Calculated properties

compound	space group	measured	theory	result
TaTe	P-6m2	-	r2SCAN meta-GGA	D_calc 11.98 g/cm³; energy above the lowest-energy combination of other phases 563 meV per atom; atomization energy per atom 4.92 eV atom⁻¹; density of states at the Fermi energy 0.66 per eV per atom
BaMo3N6	P-62m	-	r2SCAN meta-GGA	volume 14.8 Å^3/atom
TlSb	Fm-3m	TlSb (Pm-3m): volume = 28.76 Å³/atom (diffraction)	r2SCAN meta-GGA	volume 30.0 Å^3/atom
LiNO3	R-3c	-	rev-vdW-DF2	volume 9.6 Å^3/atom
SrPbLa2Ga2O8	P21	-	r2SCAN meta-GGA	D_calc 6.58 g/cm³; energy above the lowest-energy combination of other phases 26 meV per atom; atomization energy per atom 5.64 eV atom⁻¹
LiO2Sb	C2/c	-	r²SCAN+rVV10	ΔEf -1.77 eV atom⁻¹
PdS	P42/mmc	PdS (P42/m): optical gap = 1.6 eV (at an unstated temperature)	HSE06 hybrid DFT	calculated band-gap energy 0.97 eV
Ca2F2NbO4Ta	Pbcm	-	r2SCAN meta-GGA	lattice thermal conductivity along the a axis at 300 K from the Boltzmann transport equation with r2SCAN 16.22 W m⁻¹ K⁻¹; r2SCAN lattice thermal conductivity κL in the b direction at 300 K from the phonon Boltzmann equation 3.81 W m⁻¹ K⁻¹; κL along c at 300 K (r2SCAN-BTE) 18.86 W m⁻¹ K⁻¹; phonon MFP at 50% of cumulative κL at 300 K from the Boltzmann transport equation with r2SCAN 53.7 nm; r2SCAN-BTE orientationally averaged lattice thermal conductivity at 300 K in the isotopically pure limit 13.18 W m⁻¹ K⁻¹; relative weight of four-phonon processes in the scattering of heat-conducting phonons at 300 K (r2SCAN Boltzmann transport) 6.7 %
Ag5O4PSe	P4/nmm	-	r²SCAN+rVV10	D_calc 7.03 g/cm³; energy above the lowest-energy combination of other phases -40 meV per atom; atomization energy per atom 4.03 eV atom⁻¹
As6H4Si2Zn3	I212121	-	r²SCANh	volume 18.6 Å^3/atom
Cu3Nb4ScZr	Fmmm	-	r2SCAN meta-GGA	D_calc 7.56 g/cm³; energy above the lowest-energy combination of other phases 157 meV per atom; atomization energy per atom 5.18 eV atom⁻¹; density of states at the Fermi energy 1.01 per eV per atom
C49 Si2Ti	Cmcm	Si2Ti (Fddd): formation enthalpy = -171 kJ/mol (solute-solvent drop calorimetry)	r²SCAN+rVV10	ΔEf -0.58 eV atom⁻¹
Li8Mg4Hg3CdP8	P-4	-	r2SCAN meta-GGA	ΔEf -0.65 eV atom⁻¹
O2Ti	P-31m	O2Ti (P42/mnm): volume = 10.41 Å³/atom (diffraction)	HSE06 hybrid DFT	volume 10.2 Å^3/atom
LiMo3N4	Pbcm	-	r2SCAN meta-GGA	calculated band-gap energy 0.00 eV
BiFe2GdO6	Pmn21	-	HSE06, on the structure from r²SCAN	ion-clamped dielectric constant from the HSE06 hybrid functional 6.01